Simulation summary

Crystal & Symmetry & System & Method & Remark & Result & measured \\
\hline
cupric oxide & P4$_{2}$/mmc & - & MS1 & - & average volume per atom 10.9 Å³ per atom & CuO (C2/c): volume = 10.13 Å³/atom (diffraction) \\
AlAs & P4/nmm & - & HSE & - & computed bandgap 0.72 eV & AlAs (F-43m): band gap = 2.16 eV \\
silicon & Ia$\bar{3}$ & under biaxial strain of -1.6% in the (001) plane & GGA-PBEsol & - & computed bandgap 0.00 eV & unstrained Si (Ia-3): band gap = 0.03 eV (far-infrared transmission) \\
In3Al2P4Sb & R3m & - & r²SCAN & - & frequency of the lowest Γ-point optical mode (negative values denote imaginary frequencies) 40.59 cm^-1; mean phonon thermal conductivity κ$_{ph}$ at a temperature of 300 K 30.63 W/mK; κ$_{L}$ (⊥ c, 300 K) 34.60 W/mK; average lattice thermal conductivity of the isotopically pure crystal at 300 K 30.92 W/mK & - \\
Hf$_{2}$Cr$_{3}$Mn & R$\bar{3}$m & under uniaxial strain of +3.6% in the [11$\bar{2}$0] direction, other dimensions fixed & HSE & - & computed bandgap 0.00 eV & - \\
BaCu$_{2}$Sn$_{2}$ & C2/m & - & GGA-PBEsol & - & enthalpy of formation -0.39 eV per atom & - \\
Al2Si2S3O3 & P1 & - & r²SCAN & - & enthalpy of formation -1.81 eV per atom & - \\
Ba$_{2}$PbF$_{6}$ & Immm & - & r²SCAN & - & lattice parameter along the a axis 4.324 Å; length of lattice vector b 6.103 Å; c lattice constant 12.92 Å; calculated density 5.806 g/cm^3; nearest-neighbor distance averaged over all atoms 2.601 Å & - \\
Rb$_{2}$PtSe$_{2}$ & Immm & under biaxial strain of +1.2% in the (100) plane & GGA-PBEsol & - & average volume per atom 29.2 Å³ per atom & - \\
YAgAu$_{2}$ & P4/mmm & - & GGA-PBEsol & - & average volume per atom 19.6 Å³ per atom & - \\
NbTeSe$_{4}$ & C2/c & - & HSE06+D3(BJ) & doubtful: the cell and its end members may not have kept one structure & mixing enthalpy with respect to C2/m TeSe$_{2}$ and C2/m NbSe$_{2}$ 86.83 meV atom⁻¹ & - \\
Y6Hg2AlIn3 & I4mm & - & r²SCAN & - & calculated density 7.032 g/cm^3; nearest-neighbor distance averaged over all atoms 3.205 Å; lattice parameter along the a axis 5.213 Å; c lattice constant 22.70 Å; Hg-site bond length averaged over the 8 nearest neighbours 3.196 Å & - \\
MgScCuSn & F$\bar{4}$3m & - & PET-OMAD-S (machine-learned potential) & - & enthalpy of formation -0.30 eV per atom & - \\
CuAu$_{2}$AsSe$_{4}$ & I$\bar{4}$2m & - & GGA-PBEsol & - & electronic density of states near the Fermi level (within about 0.4 eV) 0.507 states/eV per atom; Voigt–Reuss–Hill shear modulus 12.28 GPa; isotropic Young's modulus in the Voigt–Reuss–Hill (VRH) scheme 34.81 GPa; elastic stiffness c11 78.37 GPa; elastic stiffness c12 60.30 GPa; elastic stiffness c13 67.32 GPa & - \\
Pb$_{2}$CuO$_{2}$F$_{2}$ & I4/mmm & - & HSE & - & electronic density of states near the Fermi level (within about 0.2 eV) 0.093 states/eV per atom & - \\
KLaPbF$_{6}$ & P3 & - & HSE & - & enthalpy of formation -3.41 eV per atom & - \\
ZrCoNiSi$_{2}$ & I$\bar{4}$m2 & under uniaxial strain of +2% in the [001] direction, other dimensions fixed & HISS & - & computed bandgap 0.00 eV & - \\
SrCaNI & R3m & same cell size and shape as SrCaNBr & GGA-PBEsol & - & computed direct gap E$_{g}$,dir 1.853 eV & - \\
YScAlN$_{3}$ & P3m1 & ε_[0001] = -2%, uniaxial & LAK & - & computed bandgap 0.90 eV & - \\
calcium peroxide & C2/c & ε_[010] = +3%, uniaxial & HSE06+BSE & - & exciton binding energy (lowest direct state) 2.022 eV; lowest optically allowed excitonic transition energy 4.760 eV; RI at 589 nm (incl. excitons) 1.861 & unstrained CaO2 (tetragonal, I4/mmm): refractive index = 1.895 (at 589 nm) \\
chalcopyrite copper aluminum disulfide & - & - & r2SCAN+D3(BJ) & - & frequency of the lowest Γ-point optical mode (negative values denote imaginary frequencies) 82.01 cm^-1; orientationally averaged electronic relative permittivity ε$_{r}$,∞ 6.018; direction-averaged n(0) 2.453; birefringence (n$_{e}$ − n$_{o}$) -0.020 & refractive index = 2.4 (chalcopyrite) \\
AgCu8 & I4/mmm & +1.6% biaxial strain in the (001) plane & BEEF-vdW & - & average volume per atom 13.1 Å³ per atom & - \\
In$_{3}$AlP$_{4}$ & R3m & - & HSE & without LO-TO splitting & ω$_{max}$(Γ) 441 cm^-1 & - \\
Cu$_{2}$HgSnSTe$_{3}$ & Cm & at a pressure of 3 GPa & r²SCAN & - & electronic density of states near the Fermi level (within about 0.2 eV) 0.045 states/eV per atom & - \\
AlB2-type TiB2 & P6/mmm & +2.4% biaxial strain in the (10-10) plane & r²SCAN & - & average volume per atom 8.9 Å³ per atom & unstrained TiB2 (P6/mmm): volume = 8.55 Å³/atom (diffraction) \\
InGaAlN$_{3}$ & P3m1 & under biaxial strain of -3% in the (11$\bar{2}$0) plane & SCAN+rVV10 & - & computed bandgap 1.23 eV & - \\
Cu$_{2}$TeI$_{6}$ & R$\bar{3}$ & - & r2SCAN+rVV10 & - & average volume per atom 34.9 Å³ per atom & - \\
Lu$_{3}$ScB$_{8}$ & P6/mmm & - & HISS & - & electronic density of states near the Fermi level (within about 0.4 eV) 0.207 states/eV per atom; Voigt–Reuss–Hill shear modulus 203.0 GPa; isotropic Young's modulus in the Voigt–Reuss–Hill (VRH) scheme 451.3 GPa; elastic stiffness c11 492.9 GPa; elastic stiffness c12 50.88 GPa; elastic stiffness c13 64.07 GPa & - \\
LiCuAl2Se4 & I-4 & - & LDA & - & frequency of the lowest Γ-point optical mode (negative values denote imaginary frequencies) 67.26 cm^-1; orientationally averaged electronic relative permittivity ε$_{r}$,∞ 6.639; direction-averaged n(0) 2.577; birefringence (n$_{e}$ − n$_{o}$) -0.013 & - \\
HfZn2Ga & F222 & - & r2SCAN+SOC & - & electronic density of states near the Fermi level (within about 0.4 eV) 0.615 states/eV per atom & - \\
Rh$_{2}$PdGa & I4/mmm & - & GGA-PBEsol & - & incompressibility 226 GPa & - \\
TiNbC$_{2}$ & P$\bar{6}$m2 & - & r²SCAN & doubtful: it includes the strain energy of another functional's geometry & enthalpy of formation -0.72 eV per atom & - \\